rhombohedral yttrium oxide fluoride (R-3m) was studied in HSE06, where its calculated least direct gap equals 6.64 eV and its calculated band gap with spin-orbit coupling equals 6.64 eV. In experiments on YOF (R-3m), the band gap is 7.2 eV (powder).
Within r2SCAN+rVV10 shifted to the HSE06 gap, Cd3Zn2TeSe4 (Imm2) is found to have a refractive index at 589 nm (along a) of 2.71, a refractive index at 589 nm (along b) of 2.87 and a refractive index at 589 nm (along c) of 2.82.
Hf3Mn3Ge2Si (P-62m) was studied in r2SCAN, where its unscreened plasma energy of free electrons equals 2.15 eV, its least unscreened plasma energy over polarisations equals 1.55 eV, its lowest plasmon equals 18.55 eV, its sunlight absorbed by an opaque piece equals 48 %, its daylight through a 10 nm film equals 24 % and its width of hyperbolic range equals 0.00 eV.
Within r2SCAN, Ti13Nb3 (Amm2) is found to have a mean Bader charge (Ti) of 0.26 e and a mean Bader charge (Nb) of -1.12 e.
Within r2SCAN+rVV10, PdTeBr2 (P-1) is found to have a hole density of states mass of 1.6 m_e, an effective density of valence states at 300 K of 5.1e+19 per cm³ and a distance to the next valence band of 0.08 eV.
CsCu4S3 (P4/mmm) was studied in r2SCAN, where its nearest neighbours (Cu–S) equals 2.30 Å and its nearest neighbours (Cs–S) equals 3.58 Å.
HfRh4Al3 (R-3m) was studied in r2SCAN, where its mean Bader basin volume (Hf) equals 11.8 Å³, its mean Bader basin volume (Rh) equals 21.2 Å³ and its mean Bader basin volume (Al) equals 6.0 Å³.
Within r2SCAN, NiAuZn (Cm) is found to have a mean Bader basin volume (Ni) of 12.0 Å³, a mean Bader basin volume (Au) of 18.1 Å³ and a mean Bader basin volume (Zn) of 11.2 Å³.
CaLa2Si6 (P6/mmm) was studied in r2SCAN, where its plasma frequency equals 5.18 eV, its rms Fermi velocity equals 6.15 ×10⁵ m/s, its resistivity times mean free path equals 12.0 ×10⁻¹⁶ Ω m², its lowest plasma frequency equals 3.52 eV, its highest plasma frequency equals 5.83 eV and its resistivity times mean free path along best axis equals 9.77 ×10⁻¹⁶ Ω m².
MgTa2Pd9 (P4/mmm) was studied in r2SCAN, where its interband ε2 (3 eV) equals 22 and its interband ε2 (5 eV) equals 7.0.
Eu6AsO12 (R-3) was studied in r2SCAN, where its mean Bader charge (Eu) equals 2.08 e, its mean Bader charge (As) equals 2.80 e and its mean Bader charge (O) equals -1.27 e.
HfTaCo (Fmmm) was studied in r2SCAN, where its absorption of a small sphere in water (400 to 700 nm) equals 13 μm²/μm³ and its absorption of a small sphere in water (700 to 1350 nm) equals 3.7 μm²/μm³.
The 119Sn nuclear gamma resonance (NGR) spectrum of Ca2Rh3IrSn4 (P-4m2) was studied in r2SCAN, where its mean isomer shift against CaSnO3 or SnO2 equals 1.64 mm/s.
Sc2Pd3Zn4 (C2/m) was studied in r2SCAN, where its interband ε2 (3 eV) equals 14 and its interband ε2 (5 eV) equals 7.5.
LaPd6Au6 (Immm) was studied in r2SCAN, where its unscreened plasma energy of free electrons equals 4.32 eV, its least unscreened plasma energy over polarisations equals 4.19 eV, its plasmonic quality −ε1/ε2 at 633 nm equals 0.25, its sunlight absorbed by an opaque piece equals 39 %, its daylight through a 10 nm film equals 28 % and its width of hyperbolic range equals 0.00 eV.
Within r2SCAN, MgCo4P2 (P42/mnm) is found to have a quadrupole coupling size (Co) of 30.8 MHz, a highest NQR line (Co) of 6.29 MHz, a field gradient Vzz (P) of 3.46 ×10²¹ V/m² and a field gradient's asymmetry (P) of 0.22.